Simulation summary

Ho3Cu7Si4 [C2/m], (112) surface; r2SCAN; surface energy 1.47 J m⁻²
Al2BiP (aluminum bismuth phosphide) [P-4m2]; r2SCAN; B0 63 GPa
MnW12Mo11O48 [Cmmm]; r²SCAN+U; B0 229 GPa
alpha-zirconium nitride bromide; r²SCAN+rVV10; mean atomic volume 21.5 A^3/atom; vs experiment: volume = 21.37 Å³/atom (diffraction)
BaMgSi (barium magnesium silicide) [P4/nmm], (001) slab; RPBE; adsorption energy of atomic nitrogen at the GGA-RPBE level 0.43 eV
AlGeTe [R-3m]; a fit to the RPA's screening (on r²SCAN's bands); inverse screening radius 1.14 Å⁻¹
MgSc6S8 [Fm-3m], (100) surface; r2SCAN; surface energy 0.62 J m⁻²
CdGaPS [R3m]; HSE06+D3; theoretical band-gap energy 2.33 eV
RbSnIO6(0001) surface [P6322]; r2SCAN (remark: may be polar); surface energy 0.90 J m⁻²
CuSi31B16P16 [C2]; r2SCAN; B0 123 GPa
PtGe64 (platinum germanide) [R-3m], copper interstitial; the study of a defect (r²SCAN, against HSE06's band edges); defect formation energy E_f (EF at midgap, most favorable chemical potentials) 1.37 eV; interstitial E_f at EF = Eg/2 (elemental chemical potential) 1.37 eV
intermetallic Lu3Pt5 [P-62m]; r2SCAN; magnetic moment 0.00 μ_B/atom
silica [C2/m]; r²SCAN+rVV10; mean atomic volume 18.7 A^3/atom; vs experiment: volume = 19.54 Å³/atom (240 K, diffraction)
CsScW2O8 (cesium scandium tungsten oxide) [P-3m1]; HSE06; heat of formation -2.56 eV atom⁻¹
Ba5Au2O8 (barium gold oxide) [I4/mmm]; HSE06; theoretical band-gap energy 2.84 eV
TaW [Fd-3m], (110) surface; r2SCAN; surface energy 3.01 J m⁻²
Ti2SnN [P63/mmc], (10-12) surface; r2SCAN; surface energy 1.42 J m⁻²
intermetallic Ta2W3Mo4 [P-3m1]; r2SCAN; heat of formation -0.07 eV atom⁻¹
zinc nitrate [Pa-3]; r2SCAN; elastic shear modulus 14 GPa; Young's modulus 37 GPa
Ta6C3N(20-25) surface [R3]; r2SCAN; surface energy 3.05 J m⁻²
CaY15Si16 (calcium yttrium silicide) [Cmm2]; r2SCAN; theoretical band-gap energy 0.00 eV
CdZn4Te4S [I-4]; derived from HSE06, and from the study of doping limits (r²SCAN+rVV10, against HSE06's band edges); energy difference between the n-type and p-type doping limits 2.27 eV
Ba3In2O5F2 [I4/mmm]; r²SCAN, without spin-orbit coupling, averaged at 300 K, over all directions; mean hole effective mass mh* 0.83 mₑ
Cd2Sn2SbAs3 [C2], interstitial Ni; r²SCAN+rVV10, against HSE06's band edges; donor ionisation energy (EC − ED) 0.12 eV; distance of the deepest charge transition level from the closer band edge 0.06 eV